The (211) surface of Heusler Ni₂TaAl (spin-paired calculation) was studied in DFT-r2SCAN, where its surface energy equals 2.51 J/m2.
Within HSE06+D3, beta-mercury(II) chromate is found to have a volume of 14.6 Å3/atom.
LaCoGe [#129] was studied in DFT-r2SCAN, where its incompressibility equals 62 GPa.
Y₂FeSbO₇ [#74] was studied in PBEsol+DMFT at 600 K with no U on the anions, paramagnetic, at long wavelengths, where its DMFT refractive index n in the long-wavelength limit equals 2.106.
Within DFT-r2SCAN, YNi₃Si₂ [#191] is found to have a volume of 13.7 Å3/atom.
Within DFT-HSE06, BaW₂O₆ [#51] is found to have a volume of 13.7 Å3/atom.
Within DFT-r2SCAN, the (110) surface of Y₃Zn₄Si₄ [#71] is found to have a workfunction of 3.94 eV.
Within DFT-r2SCAN, MoPt₄ [#71] is found to have an incompressibility of 282 GPa.
Within DFT-r2SCAN, the (332) surface of tetragonal dichromium boride (spin-paired calculation) is found to have a surface energy of 3.84 J/m2.
Within Boltzmann equation in the hybrid HSE06, with Pt's mass set to 40, ZnPt₃O₆ [#65] (temperature: 300, mass of: Pt, mass: 40.0) is found to have an average κ_L at room temperature (HSE06 BTE, one element's mass modified) of 18.29 W m-1 K-1, a phonon thermal conductivity κ_ph in the best heat-conducting direction at room temperature from HSE06 Boltzmann transport, with the mass of one atomic species altered of 25.65 W m-1 K-1, a phonon thermal conductivity κ_ph in the lowest-κ direction at room temperature, from the Boltzmann equation with the HSE06 hybrid functional and a modified mass for one element of 11.51 W m-1 K-1, a lattice thermal conductivity anisotropy ratio κ_max/κ_min at room temperature (BTE, HSE06, one element's mass changed) of 2.23, a HSE06-BTE mean phonon thermal conductivity κ_ph at room temperature with no isotope disorder and the mass of one element substituted of 18.60 W m-1 K-1 and a phonon ⟨Γ/ω⟩ at room temperature (HSE06, BTE, modified mass for one element) of 1.29 %.
Within r2SCAN with independent particles and HSE06's gap, at 589 nm, Na₂CaP₄O₁₂ [#125] (gap: HSE06, wavelength: 589, thickness: 500) is found to have an index of refraction at λ = 589 nm (if hν is below the direct bandgap) of 1.58 and a birefringence at 589 nm (if below the direct band gap) of 0.015.
ZnNiGeO₄ [#91] was studied in Meep, on r2SCAN+U with the gap of HSE06, where its extinction ratio of the wire-grid polariser at a wavelength of 193 nm equals 12.3 dB and its transmission of the wire grid at 193 nm equals 50 %.
Within r2SCAN+rVV10, MgCd₄Se₅ [#82] is found to have a lattice thermal conductivity κ_a at room temperature from r2SCAN BTE calculations of 4.50 W m-1 K-1, a lattice thermal cond. κ_latt ∥ b (T = 300 K, r2SCAN, Boltzmann eq.) of 4.50 W m-1 K-1, a lattice thermal conductivity along the c axis at room temperature (BTE, r2SCAN) of 3.78 W m-1 K-1, a phonon mean free path at 50% cumulative lattice thermal conductivity at room temperature (BTE, r2SCAN) of 173.2 nm, an average lattice thermal conductivity κ_L at room temperature without isotope scattering (Boltzmann transport equation, r2SCAN) of 4.31 W m-1 K-1 and a proportion of heat-carrying phonon scattering due to four-phonon interactions in an r2SCAN BTE calculation at room temperature of 22.4 %.
The (101) surface of Mo₅Ge₃ [#140] was studied in DFT-PBEsol, where its surface energy equals 2.02 J/m2.
Ba₅(BO₃)₃(CN) [#20] was studied in DFT-r2SCAN, where its shear modulus of elasticity equals 22 GPa and its modulus of elasticity in tension equals 60 GPa.
Within DFT-r2SCAN, BiNbO4 [P-1] is found to have a static k value of 45.6. In the lab, BiNbO4 (Pnna) shows a static permittivity of 42 (with 0.75 wt% of V₂O₅ added, by microwave dielectric measurement, on a polycrystal over 94% dense).
scandium pyrosilicate [#2] was studied in DFT-r2SCAN, where its volume equals 11.4 Å3/atom. In the lab, Sc2Si2O7 (C2/m) shows a volume of 11.47 Å³/atom (diffraction).
Mg₃ZnTe₄ [#121] was studied in a fit to the RPA's screening (on r2SCAN's bands), where its inverse screening radius equals 1.11 Å⁻¹.
trimanganese tellurate [#148] was studied in Boltzmann equation in r2SCAN (remark: without scattering by spins), where its highest-to-lowest directional ratio of lattice thermal conductivity κ_l at room temperature obtained by solving the BTE with r2SCAN force constants equals 1.20, its worst-direction phonon thermal conductivity k_ph at room temperature (Boltzmann transport, r2SCAN) equals 2.97 W m-1 K-1, its orientation-averaged phonon thermal conductivity at room temperature from r²SCAN Boltzmann transport calculations equals 3.36 W m-1 K-1 and its mean phonon thermal conductivity κ_ph at room temperature and 20 nm grain size calculated with the r2SCAN functional equals 1.86 W m-1 K-1.
Ni₃Cu₅ [#166] was studied in DFT-r2SCAN, where its volume equals 11.1 Å3/atom.
Within Kwant, on bands from HSE06's form (at 32% exact exchange) with spin-orbit coupling, Mg₂SeS [#115] (donors: 5, acceptors: 5, bias: 0.3, share: 32) is found to have a J_tunnel at 0.3 V reverse bias of -5.05 log₁₀ of A/cm².
Within DFT-r2SCAN, Hf₄CoGa [#216] is found to have a plasma frequency anisotropy ω_p,mid/ω_p,max along the principal axes of 1, a flat-surface solar absorptance of 43 %, a daylight transmittance at a film thickness of 200 nm of 0.00 %, a −Re(ε)/Im(ε) at a wavelength of 555 nm of 0.00, a reflectivity at 555 nm of 51 % and a reflectivity difference ΔR between polarisations at λ = 555 nm of 0 points.
Within Meep, on r2SCAN+U with the gap of HSE06, nickel(II) tungstate [#13] is found to have an extinction ratio of the wire-grid polariser at a wavelength of 365 nm of 0.4 dB and a transmission of the wire grid at 365 nm of 96 %.
TiTa₆Mo₅ [#65] was studied in r2SCAN+rVV10, from the optical spectrum, where its intraband plasma energy ħω_p equals 5.70 eV.